crystal & symmetry & system & lab value & theory & remark & result \\
\hline
rhombohedral In$_4$P$_2$NSb & R3m, no. 160 & - & - & LDA & - & computed bandgap energy 0.00 eV \\
monoclinic InGa$_3$Al$_2$Sb$_6$ & Cm, no. 8 & - & - & MACE-MPA-0 (machine-learned potential) & without LO-TO splitting & maximum zone-center phonon frequency (no LO-TO splitting) 289 1/cm \\
AlBNP & P-6m2 & -2% biaxial strain in the (0001) plane & - & PBE+D3(BJ) & - & a 3.094 Å; unit-cell parameter c 6.499 Å; volumetric mass density 2.551 g/cm3; average nearest-neighbour interatomic distance 1.786 Å; minimum first-shell distance around N 1.786 Å; longest N bond length in the first coordination shell 1.786 Å \\
Li5Cl4Br & Immm & - & - & PBEsol & - & computed bandgap energy 5.51 eV \\
tetragonal Ca$_2$ZrTiO$_6$ & I4/m, no. 87 & - & - & LDA & - & computed smallest valence-to-conduction band gap at the same k-point 2.804 eV \\
trigonal VSiCSn & P3m1, no. 156 & - & - & MS2 & - & magnetic moment 0.84 μ_B/atom \\
zinc-blende GaN & F-43m, no. 216 & - & highest zone-centre phonon = 552 cm⁻¹ & RPBE+D3 & without LO-TO splitting & maximum zone-center phonon frequency (no LO-TO splitting) 520 1/cm \\
orthorhombic GeSi$_2$O$_6$ & C222, no. 21 & 12 GPa & - & r2SCANh & - & computed bandgap energy 6.11 eV \\
orthorhombic W$_2$MoN$_3$ & Immm, no. 71 & - & - & PBEsol & - & computed bandgap energy 0.00 eV \\
NiAl7 & P-6m2 & +0.75% biaxial strain in the (0001) plane & - & SCAN & - & computed bandgap energy 0.00 eV \\
HfZrSnSe6 & P3m1 & +1% biaxial strain in the (0001) plane & - & PBE+D3(BJ) & - & V/N 25.2 Å³ per atom \\
hexagonal Au$_3$Ag$_3$Sn$_2$ & P-6m2, no. 187 & - & - & PBE & - & density of states within about 0.2 eV of the Fermi energy 0.282 states/eV per atom \\
1T-CoTe$_2$ & - & - & - & r²SCAN & - & density of states within about 0.2 eV of the Fermi energy 0.452 states/eV per atom; ⟨v$_F$⟩ 6.177 10⁵ m/s \\
RbLaAl2As2 & Pm & - & - & PET-OMAD-S (machine-learned potential) & - & G$_H$ 14.57 GPa; Young's modulus (Voigt–Reuss–Hill average) 36.72 GPa; ν$_{VRH}$ 0.261; longitudinal wave velocity of the polycrystalline aggregate 3.475 km s⁻¹; polycrystalline transverse sound velocity 1.978 km s⁻¹; Debye temperature from elastic constants 206.5 K \\
Li2FeO3 & C2/m & +2% biaxial strain in the (001) plane & - & LDA+U & - & magnetic moment 0.67 μ_B/atom \\
orthorhombic Sn$_3$Ge$_3$Si$_4$ & Imm2, no. 44 & +1.5% strain applied along the [010] axis & - & PBEsol+SOC & - & V/N 25.1 Å³ per atom \\